How well do first-principles methods describe orthorhombic La2TiO5?

Volume. Calculations give 15.74 Å³/atom with SevenNet-0 (machine-learned potential), 15.37 Å³/atom with PET-OMat-S+D3(BJ) (machine-learned potential), 15.47 Å³/atom with PET-MAD-S 1.6 (machine-learned potential), 14.98 Å³/atom with HSE06+D3, 15.39 Å³/atom with hybrid DFT (HSE06), 15.7 Å³/atom with PET-OMat-S (machine-learned potential), 15.37 Å³/atom with r2SCAN+U+rVV10, 15.49 Å³/atom with DFT (r2SCAN), 15.18 Å³/atom with DFT-PBEsol, 15.03 Å³/atom with HSEsol, 15.69 Å³/atom with DFT-PBE and 15.52 Å³/atom with r2SCAN+U. Measurements give 15.46 Å³/atom (293 K, diffraction), 15.32 Å³/atom (diffraction) and 15.47 Å³/atom (diffraction).

Density. Calculations give 5.62 g/cm³ with HSE06+D3, 5.43 g/cm³ with r2SCAN+U, 5.6 g/cm³ with HSEsol, 5.48 g/cm³ with r2SCAN+U+rVV10, 5.547 g/cm³ with DFT-PBEsol, 5.47 g/cm³ with hybrid DFT (HSE06), 5.367 g/cm³ with DFT-PBE and 5.44 g/cm³ with DFT (r2SCAN). Experiment gives 5500 kg/m³, or 5.5 g/cm³.